First-principles data

- OH-terminated amorphous InGaZnO₄ (6.9 OH/nm²), reaction O-H* + O-Zr(C5H5)(NMe2)2* → (O)2Zr(C5H5)(NMe2)* + HNMe2 (later ligand exchange; following O-H* + ZrCp(NMe2)3 → O-Zr(C5H5)(NMe2)2* + HNMe2; the grafted Zr is bonded to two O of the surface), 1.16 nm² cell: r2SCAN+rVV10 (remark: not checked against measurements; one patch of a glass that a learned potential made) reaction energy (to the separated products, at the best site found) 0.90 eV
- Ca-Si co-doped h-BN-like AlN (25% Ca, 25% Si of cation sites), constrained to be planar, stress-free, one quasi-random Al24Ca12Si12N48 cell: HSE06 on r2SCAN+rVV10 geometries (remark: not checked against measurements) highest filled level relative to the wurtzite phase's (aligned at the anions) 0.19 eV, lowest empty level relative to the wurtzite phase's (aligned at the anions) -0.11 eV
- 4H-SiC in P6₃mc, Va_C–P_Si complex, 4H polytype, charge +2, spin 1/2, on the quasi-cubic site of C and the quasi-cubic site of Si, about C3v symmetry, nucleus: Si with 4 C at 1.87 to 1.88 Å, 5.16 Å from the atom with the most spin: PBEsol on HSE06 geometries (remark: the isotropic part lacks core polarization) isotropic ²⁹Si hyperfine coupling a -33.2 MHz, axial ²⁹Si hyperfine coupling b (A∥ = a + 2b) -0.46 MHz
- O adsorbed on clean RuAl(110), coverage 8.0 nm⁻², reaction O(g) → O(surface), 1.00 nm² cell: RPBE//r2SCAN+rVV10 (remark: r2SCAN+rVV10 missed its lab check; a rebuilt layer, which a real surface needn't reach; r2SCAN+rVV10's magnetism here may be an artefact) mean reaction energy (from zero up to this coverage) -6.02 eV
- gaseous SnCl2(NH2)⁻, singlet, anion of: amidodichlorotin: ωB97X-D3(BJ) zero-point energy 0.719 eV, lowest harmonic wavenumber 34 cm-1, highest harmonic wavenumber 3596 cm-1
- gaseous Mo(CO)(NO), name: carbonyl(nitrosyl)molybdenum: ωB97M-V//ωB97X-D3(BJ) (remark: not checked against measurements; a ground state's spin is unsure; spin-contaminated) vertical ionization energy 7.24 eV, adiabatic ionization energy 6.89 eV
- epitaxial Pt film lattice-matched in plane to bare Ti-terminated TiN(111): rev-vdW-DF2 (remark: the same calculation in r2SCAN+rVV10 missed its lab check on wetting; the slab's magnetism may be an artefact) energy per atom to add monolayer 1 from the unstrained bulk metal (negative if it wets) -1.38 eV, energy per atom to add monolayer 2 from the unstrained bulk metal 0.45 eV, energy per atom to add monolayer 3 from the unstrained bulk metal 0.28 eV, change in surface energy from the first monolayer, against the bulk metal -2.85 J/m²
- amorphous Si2N2O with 1.7 NH2, 3.4 OH and 3.4 NH per nm², reaction OH* + BuSH → SBu* + H2O (BuSH = butanethiol), 1.18 nm² cell: r2SCAN+rVV10 (remark: this method missed its lab check on barriers; its edge-sharing tetrahedra may be unusually reactive; one patch of a glass that a learned potential made; the slab has a lower form) activation barrier (from the adsorbed state) 1.52 eV, transition-state energy (relative to the separated reactants) 0.79 eV
- α-cristobalite SiO₂(101) at a single-silanol coverage of 4.9 groups/nm², etch step (*O)3Si(SH) + HF(g) → (*O)2SiF(SH) + *OH (HF breaking the Si-O back bond), 1.63 nm² cell: transition-state theory on r2SCAN+rVV10 (remark: this method missed its lab check on barriers) log10 of the rate of crossing the barrier in s⁻¹ (from the gas at 1 Torr, per free site, 25 °C) -10.7, log10 of the rate of crossing the barrier in s⁻¹ (from the gas at 1 Torr, per free site, 250 °C) -5.2, log10 of the rate of crossing the barrier in s⁻¹ (from the gas at 1 Torr, per free site, 600 °C) -2.3, log10 of the rate constant of crossing the barrier in s⁻¹ (from the adsorbed state, 25 °C) -10.2, log10 of the rate constant of crossing the barrier in s⁻¹ (from the adsorbed state, 250 °C) -0.7, log10 of the rate constant of crossing the barrier in s⁻¹ (from the adsorbed state, 600 °C) 4.3
- Si in Fd3̄m, in compression along [100], other stresses relaxed: r2SCAN meta-GGA transverse strain (along [010], at 12% compressive strain) 4.0 %, transverse strain (along [010], at 14% compressive strain) 4.8 %, transverse strain (along [010], at 16% compressive strain) 5.7 %, transverse strain (along [010], at 18% compressive strain) 6.5 %, transverse strain (along [010], at 20% compressive strain) 7.4 %, transverse strain (along [010], at 22% compressive strain) 8.3 %
- amorphous MoO3 with 4.1 OH per nm² (a model of molybdenum's native oxide), reaction O-H* + Ru(acac)3 → O-Ru(acac)2* + Hacac (Ru(acac)3 = tris(acetylacetonato)ruthenium), 1.46 nm² cell, gas at 10 Pa: transition-state theory on rev-vdW-DF2//r2SCAN+rVV10 (remark: this method missed its lab check on sticking probabilities; an electron probably moves on adsorption; an upper limit; from a constrained structure, not a true saddle; one patch of a glass that a learned potential made; the adsorbed molecule is an ion; with estimated vibrations) log10 of the net rate per site in s⁻¹, ignoring competing reactions (150 °C) -0.6, log10 of the net rate per site in s⁻¹, ignoring competing reactions (250 °C) -0.7, log10 of the net rate per site in s⁻¹, ignoring competing reactions (350 °C) -1.5, log10 of the net rate per site in s⁻¹, ignoring competing reactions (450 °C) -2.0
- a free-standing (100) film of 6 cation layers cut from antipolar orthorhombic (Pbca) ZrO2, indexed on a 10.1 × 5.3 × 5.1 Å cell, with 2 × (O replaced by 2 F) on each face per 27 Å² cell: one-shot HSE06 on r2SCAN+rVV10 orbitals and geometries (remark: not checked against measurements) surface energy (mean of both faces, relative to the crystal and free HF and H2O at 0 K) -1.03 J/m2, energy relative to the bulk monoclinic (P21/c) phase and free HF and H2O at 0 K -231.7 meV per cation, energy of the crystal that it was cut from relative to the bulk monoclinic (P21/c) phase 54.5 meV per cation, energy change from the bare film (per O replaced by 2 F, taking up HF and giving off H2O, negative if favorable) -2.324 eV, change in ionisation energy from the bare film (from the bulk band edge, mean of both faces) 0.32 eV
- rock-salt MgO with 1 Be for Mg in 16 formula units, (111) film at 0% biaxial strain, space group R3m, pseudocubic axes a ≤ b ≤ c, single domain at 0 K and fixed strain: DFT-LDA (remark: the same calculation in r2SCAN+rVV10 missed its lab check; r2SCAN+rVV10 misses the rise in permittivity seen in real (Be,Mg)O films) mean static permittivity 9.96, static permittivity normal to the film 9.78, static permittivity along a 9.96, static permittivity along b 9.96, static permittivity along c 9.96
- rock-salt LuS: DFT (PBEsol) lattice constant a 5.3077 Å [experimental value: a = 5.356 Å (diffraction)]
- zinc-blende SiGe in F-43m, N on Si's site, an ordered alloy, charge -1, atom: Si with 4 Ge at 2.39 to 2.40 Å, 4.6 Å from the defect: PBEsol ΔSCF on r2SCAN geometries (remark: such values missed their lab check; metastable, as the same atoms form a lower defect; one k-point can split like atoms by about 0.3 eV; the frozen core may make Si's shifts 10 to 20% too large) core-level Si 2p binding-energy shift (relative to the perfect crystal) -0.47 eV
- beta-Si₃N₄, point defect N_Si, charge -1, C1 symmetry, local vibrational mode: the 2nd highest of 2 found about its light atoms, mostly of atoms other than the defect's N, in a phonon gap: PBEsol at r2SCAN's lattice (remark: its lab check passed, but had no case like this; the defect has a further local mode, which wasn't calculated) harmonic wavenumber 789 cm-1